Calculations on GaB2As3 (Imm2, orthorhombic) (biaxially strained by +1% in the (001) plane) with revPBE yield a volume of 17.6 Å^3/atom.
With DFT (PBEsol), we obtain for CaF2-type nickel disilicide (at a pressure of 16 GPa) a volume of 12.0 Å^3/atom. Experimentally, NiSi2 (Fm-3m) at ambient pressure has a volume of 13.17 Å³/atom (diffraction).
With DFT (PBE), we obtain for ScCo6Ge6 (P6/mmm) a volume of 13.2 Å^3/atom.
Calculations on quadruple perovskite calcium copper ruthenate with DFT (PBE) yield a volume of 10.4 Å^3/atom. As measured, it has a volume of 10.25 Å³/atom (diffraction).
With DFT (PBEsol), we obtain for ordered Ta0.5Nb0.5P (Pc, monoclinic) (Pc-ordered, unlike-pair fraction 38%) a volume of 15.5 Å^3/atom.
With DFT (PBEsol), we obtain for Zr3Si3N8 (C2, monoclinic) a volume of 11.8 Å^3/atom.
Calculations on TaTiO4 (Pmn21, orthorhombic) with DFT (PBE) yield a volume of 11.5 Å^3/atom.
Calculations on Ag2Mg (Immm, orthorhombic) with PET-MAD-S 1.6 (machine-learned potential) yield a volume of 17.8 Å^3/atom.
With PET-OMat-S (machine-learned potential), we obtain for yttrium orthoaluminate (R-3c, rhombohedral) (-3.6% axial strain in the [0001] direction) a volume of 10.1 Å^3/atom. Experimentally, unstrained YAlO3 (P63/mmc) has a volume of 12.34 Å³/atom (diffraction).
With PBE+D3(BJ), we obtain for KH2N (P42/ncm) a volume of 12.5 Å^3/atom. Experiment gives KH2N (P21/m) a volume of 13.86 Å³/atom (diffraction).
With rigid-ion Morse (force field), we obtain for ScAlO3 (C2/m) (-0.8% biaxial strain in the (001) plane) a volume of 10.8 Å^3/atom. Experimentally, unstrained ScAlO3 (Pnma) has a volume of 9.30 Å³/atom (293 K, diffraction).
With DFT (r2SCAN), we obtain for iron platinum (Pm-3m, cubic) (remark: not the ground state) a volume of 14.2 Å^3/atom. Experiment gives FePt (P4/mmm) a volume of 13.70 Å³/atom (diffraction).
Calculations on Nb2TaCaO6 (Amm2, orthorhombic) with DFT (PBEsol) yield a volume of 12.4 Å^3/atom.
Calculations on Ba2YNbO6 (Fm-3m) (-2% biaxial strain in the (111) plane) with PET-OMAD-S (machine-learned potential) yield a volume of 14.6 Å^3/atom. As measured, unstrained Ba2YNbO6 (Fm-3m) has a volume of 14.99 Å³/atom (diffraction).
With GFN1-xTB (tight binding), we obtain for beta-silicon nitride (-2% axial strain in the [1-100] direction) a volume of 11.2 Å^3/atom. Experiment gives unstrained Si3N4 (P63/m) a volume of 10.39 Å³/atom (150 K, diffraction).
With DFT (PBE), we obtain for Cd7S6Se (R3m, rhombohedral) (biaxially strained by -1.5% in the (0001) plane) a volume of 26.1 Å^3/atom.
With PBE+D3(BJ), we obtain for ReMo3S8 (P-6m2, hexagonal) a volume of 17.1 Å^3/atom.
With DFT (PBEsol), we obtain for Sn3SeTe2 (P-3m1, trigonal) (at a pressure of 2 GPa) a volume of 28.3 Å^3/atom.
Calculations on tungsten trioxide (P4/nmm, tetragonal) with DFT-LDA yield a volume of 13.7 Å^3/atom. Experimentally, it has a volume of 13.83 Å³/atom (diffraction).
Calculations on ordered Ta0.5Nb0.5O2 (P21/c, monoclinic) (biaxially strained by -1% in the (010) plane) with MACE-MPA-0 (machine-learned potential) yield a volume of 12.0 Å^3/atom.
With PET-OMat-S (machine-learned potential), we obtain for TiOF (R-3m) (-1% biaxial strain in the (0001) plane) (remark: doubtful: it relaxed to a cell whose proportions differ from the given one's by over 8%) a volume of 10.7 Å^3/atom.
Calculations on NiAlF5 (Immm) with DFT (PBEsol) yield a volume of 11.3 Å^3/atom.
Calculations on ordered Al0.75Ga0.25P (P-43m, cubic) with DFT (PBE) yield a volume of 20.8 Å^3/atom.
With DFT (PBE), we obtain for La2NiIn5Ga5 (I-4m2) (-0.8% biaxial strain in the (001) plane) a volume of 23.6 Å^3/atom.